Simulation summary

GeSiO4 in Cc by DFT (PBE) → unit-cell parameter a 5.125 Å, b 8.868 Å, cell length c 8.514 Å, volumetric mass density 2.828 g/cm^3, average nearest-neighbour interatomic distance 1.651 Å, conventional-cell β 91.50 deg
fluorite-type CoSi2, (111) slab, d_slab = 6.2 Å by rVV10 (remark: doubtful: it includes the strain energy of another functional's geometry) → surface energy per unit area 1.5 J m-2
Al3As5In2 in No. 8, Se atom occupying an As lattice site (site 2 of 3), 1 of 15 replaced by DFT (PBEsol) → unit-cell parameter a 7.155 Å, b 20.78 Å, cell length c 4.116 Å, average nearest-neighbor distance at the 4-coordinate dopant site 2.645 Å, relative change in mean atomic volume 0.799 %
hexagonal TeZn in No. 186, (11-20) slab, d_slab = 8.7 Å by HSE06@PBE → theoretical smallest direct gap 2.764 eV; vs experimental value: TeZn (P63mc): optical gap = 3.13 eV (nanostructure, 1.5 nm, (11-20) face, UV-Vis absorption)